First-principles data

- Mn7Ni (space group Pmmm), +4.5% biaxial strain in the (001) plane, other dimensions held: r2SCAN meta-GGA (remark: doubtful: the cells may be in different spin or electronic states, so their differences needn't come from the stated change) magnetization M 1.4 Bohr magnetons per atom
- Mn<sub>3</sub>B<sub>4</sub> (space group Immm), biaxially strained by +2% in the (010) plane, cell otherwise fixed: DFT (PBEsol) electronic DOS in a window of about ±0.2 eV centered on the Fermi energy 0.615 states/eV per atom, degree of spin polarisation around E<sub>F</sub> 17.68 %, largest local magnetic moment (spin contribution) 1.857 μB, E(ε) − E(0) 10.71 meV atom⁻¹, average in-plane stress (tensile positive) 10.90 GPa; vs experimental value: unstrained Mn3B4 (Immm): ordered moment = 0.44 μB (powder, for Mn, Mn at 4(g) site, neutron diffraction)
- MgCu2-type YNi<sub>2</sub>: DFT (PBEsol) volume 15 Å³/atom; vs experimental value: volume = 15.43 Å³/atom (diffraction)
- Zn<sub>3</sub>Se<sub>2</sub>Te (space group I-4m2), [100] axis strained uniaxially by +1%: Stillinger-Weber (force field) E(ε) − E(0) 0.764 meV atom⁻¹, uniaxial stress (tension positive) 0.944 GPa